Computed values

PdCuAu6 (I4/mmm, no. 139)
functional: PET-OMat-S (machine-learned potential)
atomic volume: 16.9 Å3/atom

Sr4Te3S (Pm-3m, no. 221)
functional: PET-OMat-S (machine-learned potential)
atomic volume: 35.7 Å3/atom

Gd3SbO3 (C2/m, no. 12), at 5 GPa
functional: CHGNet 0.3.0 (machine-learned potential)
remark: not the ground state
atomic volume: 18.6 Å3/atom
measured: Gd3SbO3 (C2/m) at ambient pressure: volume = 19.30 Å³/atom (293 K, diffraction)

Zr2TiVS8 (P-3m1), at 1 GPa
functional: r2SCAN+D3(BJ)
atomic volume: 19.9 Å3/atom

Ca2Mg3Cu2 (C2/m, no. 12)
functional: DFT-PBEsol
atomic volume: 22.1 Å3/atom

Cu2NiSn3 (Cmmm, no. 65)
functional: DFT-PBEsol
atomic volume: 17.9 Å3/atom

MgMoN2 (R-3m, no. 166)
functional: DFT-PBEsol
atomic volume: 9.7 Å3/atom
measured: MgMoN2 (P63/mmc): volume = 9.68 Å³/atom (298 K, diffraction)

Zr3HfSe2Te6 (P2/m, no. 10), (010)-plane biaxial strain: +1.2%
functional: r2SCAN+rVV10
atomic volume: 30.6 Å3/atom

Zn2Hg2STe3 (R3m, no. 160)
functional: Stillinger-Weber (force field)
atomic volume: 28.7 Å3/atom

MnGa2 (P4/mmm, no. 123)
functional: DFT-PBEsol
atomic volume: 15.5 Å3/atom

Mo4Pd5Pt3 (C2, no. 5)
functional: DFT-PBEsol
atomic volume: 14.7 Å3/atom

Hf5Ir (C2/m, no. 12)
functional: HISS
atomic volume: 20.9 Å3/atom

monoclinic CBr4 (C2/c), at 4 GPa
functional: rVV10
atomic volume: 23.9 Å3/atom
measured: CBr4 (C2/c) at ambient pressure: volume = 31.88 Å³/atom (diffraction)

Ti2NbN3 (Immm, no. 71)
functional: DFT-PBEsol
atomic volume: 9.7 Å3/atom

La3Ru2Ge3 (C2/m, no. 12)
functional: DFT-PBEsol
atomic volume: 22.5 Å3/atom

Ba4W2SO7 (C2/m, no. 12)
functional: r2SCAN+rVV10
atomic volume: 16.6 Å3/atom